{"compound": "Zr3Te2", "space_group": "I4/mmm", "method": "DFT-r2SCAN", "bulk modulus [GPa]": 41}
{"compound": "KZnP (potassium zinc phosphide)", "space_group": "P6_3/mmc", "method": "DFT-r2SCAN", "bulk modulus [GPa]": 42}
{"compound": "perovskite NdScO3", "method": "r²SCAN+U", "bulk modulus [GPa]": 174}
{"compound": "Zr4Ti3", "space_group": "P63/m", "method": "DFT-r2SCAN", "bulk modulus [GPa]": 101}
{"compound": "In2TeS2", "space_group": "I4_1md", "method": "r²SCAN+rVV10", "bulk modulus [GPa]": 20}
{"compound": "chalcopyrite ZnSiP2", "space_group": "I-42d", "method": "r²SCAN+rVV10", "bulk modulus [GPa]": 96, "experiment": "bulk modulus = 97.5 GPa (powder)"}
{"compound": "CsAsTeO6", "space_group": "P312", "method": "DFT-r2SCAN", "bulk modulus [GPa]": 63}
{"compound": "Na5Ni9O16 (sodium nickel oxide)", "space_group": "P2/m", "method": "r²SCAN+U", "bulk modulus [GPa]": 135}
{"compound": "Ti-Tc-Al compound Ti3Tc2Al", "space_group": "Fd-3m", "method": "DFT-r2SCAN", "bulk modulus [GPa]": 160}
{"compound": "MnP-type PtSi", "method": "DFT-r2SCAN", "bulk modulus [GPa]": 189}
{"compound": "Mg2VO3", "space_group": "C2/m", "method": "r²SCAN+U", "bulk modulus [GPa]": 173}
{"compound": "Sr2GaGeN", "space_group": "P2_1/m", "method": "DFT-r2SCAN", "bulk modulus [GPa]": 53}